Simulation summary

r²SCAN+rVV10 run on tetragonal Ge₃SiTe₅ in I4/mcm, No. 140 finished: V/N = 26.2 Å³/atom
r²SCAN+rVV10 run on orthorhombic zinc aluminum tin oxide (ZnAl₂SnO₆) in Pna2₁, No. 33 finished: formation energy = -2.55 eV/atom
r²SCAN+U run on CuFeO2 in I41/amd finished: net spin moment = 0.00 Bohr magnetons per atom; vs experiment: CuFeO2 (delafossite, rhombohedral, R-3m): saturation moment per atom 1.25 μB (powder, in a saturating field, 8 K, pulsed-field magnetization)
r2SCAN run on orthorhombic lithium niobium manganese hydride (Li₆Nb₄Mn₅H₃₀) in Imm2, No. 44, (031)-oriented surface finished: surface energy = 0.78 J m⁻²
r2SCAN run on tetragonal Zr₂Na₂As₂O in I4/mmm, No. 139 finished: theoretical electronic band gap = 0.00 eV
r²SCAN+rVV10 run on orthorhombic yttrium titanium antimonide (YTi₃Sb₄) in Fmmm, No. 69 finished: net spin moment = 0.00 Bohr magnetons per atom
r²SCAN+rVV10 run on triclinic IrI₂Br₂ in P-1, No. 2 finished: ρ_calc = 6.40 g/cc, formation energy with respect to competing phases = 9 meV/atom, atomisation energy per atom = 2.94 eV/atom
HSE06 run on beta-Ca₃N₂ finished: theoretical electronic band gap = 1.72 eV; vs experiment: Ca3N2 (α, anti-bixbyite, Ia-3): band gap 1.55 eV
r²SCAN+rVV10 run on Sb4Te3 in R-3m finished: V/N = 33.0 Å³/atom
r²SCAN+rVV10, harmonic run on MgBeTe2 in I-42d finished: minimum optical phonon frequency at q = 0 (r2SCAN, imaginary given as negative) = 68 1/cm, frequency of the top phonon branch at Γ at the r2SCAN level, ignoring LO-TO splitting = 456 1/cm, r2SCAN frequency of the softest cell-doubling mode (imaginary shown as negative) = 51 1/cm, frequency of the most unstable phonon mode from r2SCAN (negative, or 0 if all modes are stable) = 0 1/cm, phonon cutoff frequency from r2SCAN = 464 1/cm, mean vibrational frequency from the r²SCAN functional = 214 1/cm
r2SCAN run on hexagonal barium silver arsenide (BaAgAs) in P-6m2, No. 187, (11-22)-oriented surface, alternative termination finished: surface energy = 0.68 J m⁻²
HSE06 run on C69N4 in R3 finished: theoretical electronic band gap = 0.62 eV
r2SCAN run on hexagonal niobium iron boride (NbFeB) in P-62m, No. 189 finished: rigidity modulus = 169 GPa, tensile modulus = 410 GPa
r²SCAN+rVV10 run on hexagonal BF₃ in P6₃/m, No. 176 finished: net spin moment = 0.00 Bohr magnetons per atom
r2SCAN run on triclinic Ta-Ru compound Ta₂Ru₃ in P-1, No. 2 finished: formation energy = -0.33 eV/atom
r²SCAN+rVV10 run on trigonal osmium selenide (OsSe₆) in P-3, No. 147 finished: ρ_calc = 6.69 g/cc, formation energy with respect to competing phases = 136 meV/atom, atomisation energy per atom = 3.53 eV/atom, density of states at the Fermi level = 0.14 per eV per atom
DFT (HSE06) run on monoclinic SnInMnCu₃O₆ in C2, No. 5, start: HSE06 finished: HSE06 band gap before the G0W0 quasiparticle correction = 1.88 eV
r2SCAN run on orthorhombic Mn-Ga compound MnGa (211) surface in Pmma, No. 51 finished: work function φ = 4.47 eV
r²SCAN+U run on orthorhombic indium titanium fluoride (InTiF₄) in Pnma, No. 62 finished: theoretical minimum vertical gap between the valence and conduction bands = 0.96 eV
r²SCAN+U run on tetragonal dysprosium vanadium oxide (DyV₈O₁₂) in I4₁/amd, No. 141 finished: rigidity modulus = 48 GPa, tensile modulus = 133 GPa
r²SCAN+U run on trigonal magnesium cobalt oxide (MgCo₂O₃) in P-3m1, No. 164 finished: site magnetic moment (max.) = 2.60 μB, magnetic polarization J = 0.00 T, energy change from FM to the most stable non-FM ordering = -37 meV per magnetic atom
r2SCAN run on o-Fe₃B finished: incompressibility = 210 GPa
r2SCAN run on triclinic copper zirconium oxide (Cu₂ZrO₃) in P-1, No. 2 finished: formation energy = -2.04 eV/atom
r²SCAN+rVV10 run on tetragonal Ga₂In₃Cu₃P₂S₆ (221) surface in P-42c, No. 112 (remark: may be polar) finished: surface energy = 0.89 J m⁻²
r2SCAN run on cubic cobalt vanadium silicide (Co₂VSi) in Fm-3m, No. 225 finished: theoretical electronic band gap = 0.00 eV
r2SCAN run on orthorhombic yttrium zirconium iridium oxide (YZrIrO₆) in Pna2₁, No. 33 finished: net spin moment = 0.00 Bohr magnetons per atom
r2SCAN run on monoclinic lanthanum iron oxide (La₂Fe₃O₇) in P2₁, No. 4 finished: theoretical electronic band gap = 1.13 eV
r2SCAN run on tetragonal lithium indium aluminum germanide (Li₂InAlGe₂) in P-4m2, No. 115 finished: formation energy = -0.34 eV/atom
r²SCAN+U run on Li3MnAl2NbO7 in R3m finished: magnetization allowing for noncollinear spins = 0.00 T, m_net per magnetic atom (spins free to rotate) = 0.00 μB
r2SCAN run on trigonal ordered Sc₀.₂Ga₀.₈N in P3m1, No. 156 finished: V/N = 11.4 Å³/atom
r²SCAN+rVV10 run on rhombohedral SnSiF in R-3m, No. 166 finished: theoretical electronic band gap = 0.00 eV
the learned potential PET-MAD, at its own relaxed structure and not DFT's run on ZrSi2N4 in Pna21 finished: MLIP-relaxed volume = 12.06 Å³/atom, MLIP formation energy (MLIP-relaxed structures) = -1.294 eV/atom, ML-potential decomposition energy (negative if stable, all structures relaxed with the same potential) = 161 meV/atom